Computed values

formula & space group & method & remark & result & experimental value \\
\hline
Li2SnTe2 & P-3m1 & r²SCAN+rVV10 & - & magnetic moment 0.00 μB per atom & - \\
AuCu3-type TmTl₃ & - & PBE & 4f moments left out & magnetic moment 0.00 μB per atom & - \\
Sr₂HfReO₆ & No. 14 & r²SCAN & - & density 8.09 g/cm³; energy above competing phases 34 meV/atom & - \\
TaSe₂ & No. 164 & r²SCAN+D4 & - & calculated band gap 0.00 eV & TaSe2 (P63/mmc): band gap = 0 eV (a metal, no gap) \\
β-TeO2 & Pbca & r²SCAN & - & density 5.55 g/cm³; energy above competing phases -63 meV/atom; cohesive energy 3.71 eV/atom & density = 5.9 g/cm³ (orthorhombic, 298 K); TeO2 (P41212): cohesive energy = 241.8 kcal/mol, or 3.495 eV per atom \\
K2NiRhO6 & C2/c & r²SCAN+U & - & largest atomic moment 1.01 μB; magnetisation 0.00 T; lead of parallel spins over the best other order -17 meV per magnetic atom & - \\
Mn2CrO6 & C2/m & r²SCAN+rVV10 & - & volume 9.2 Å³ per atom & - \\
Cu₈(AsPO₇)(P₂O₇)₃ & No. 1 & r²SCAN & - & calculated band gap 1.56 eV & - \\
Li6Pb2O5 & C2/m & r²SCAN & - & magnetic moment 0.00 μB per atom & - \\
BaGaSiH & No. 164 & r²SCAN & - & formation energy -0.52 eV per atom & - \\
MnAuGa & No. 189 & r²SCAN & - & density 10.74 g/cm³; energy above competing phases 3 meV/atom; cohesive energy 3.44 eV/atom; states at Fermi level 0.24 per eV per atom & - \\
Ho₃Ru₇B₂ & No. 166 & PBE & - & formation energy -0.34 eV per atom & - \\
LaTi2Be9 & R-3m & PBE & - & magnetic moment 0.18 μB per atom & - \\
LiHSO₄ & No. 14 & r²SCAN+rVV10 & - & magnetic moment 0.00 μB per atom & - \\
ilmenite NaBiO3 & R-3 & r²SCAN & - & formation energy -1.28 eV per atom & - \\
MgSeO₃ & No. 62 & r²SCAN & - & formation energy -1.75 eV per atom & MgSeO3 (phase not stated): formation enthalpy = -900.34 kJ/mol (298.15 K, solution calorimetry) \\
MoReAlGe₃ & No. 129 & PBE & - & density 9.73 g/cm³; energy above competing phases 26 meV/atom; cohesive energy 4.95 eV/atom; states at Fermi level 0.15 per eV per atom & - \\
Rb₂Na₂CdBi₂ & No. 166 & PBE & - & density 3.99 g/cm³; cohesive energy 1.65 eV/atom; states at Fermi level 0.02 per eV per atom & - \\
SrMnRhO₆ & No. 149 & r²SCAN+U & - & largest atomic moment 2.55 μB; magnetisation 0.00 T & - \\
HgAuSCl & P21/m & r²SCAN+D3 & - & density 7.56 g/cm³; energy above competing phases 52 meV/atom & - \\
LiAs₄O₆Cl & No. 166 & r²SCAN+rVV10 & - & formation energy -1.38 eV per atom & - \\
Ti3Nb & Fm-3m & r²SCAN & - & volume 17.7 Å³ per atom & - \\
Cu2ZnHfTe4 & P-42m & HSEsol & - & magnetic moment 0.00 μB per atom & - \\
Mo₂NH & No. 74 & r²SCAN & - & shear modulus 127 GPa; Young's modulus 334 GPa & - \\
CdI2-type MgCl₂ & - & HSE06 & - & calculated least direct gap 6.86 eV & MgCl2 (R-3m): band gap = 9.2 eV \\
La₈Co₂Si₅ & No. 1 & r²SCAN & - & volume 26.9 Å³ per atom & - \\
MnIr₃Ga₂ & No. 123 & r²SCAN & - & magnetic moment 0.00 μB per atom & - \\
PbYbS₂ & No. 166 & r²SCAN & - & formation energy -1.53 eV per atom & - \\
TiOsP & No. 189 & r²SCAN & - & shear modulus 102 GPa; Young's modulus 271 GPa & - \\
Hg₃SeS₃ & No. 1 & r²SCAN+rVV10 & - & volume 24.4 Å³ per atom & - \\
FeScGe₂O₇ & No. 5 & r²SCAN+U & - & magnetic moment 0.00 μB per atom & - \\
ordered MgHf₀.₅Zr₀.₅N₂ & No. 166 & HSE06 & - & calculated least direct gap 2.91 eV; density 6.89 g/cm³; energy above competing phases 13 meV/atom & - \\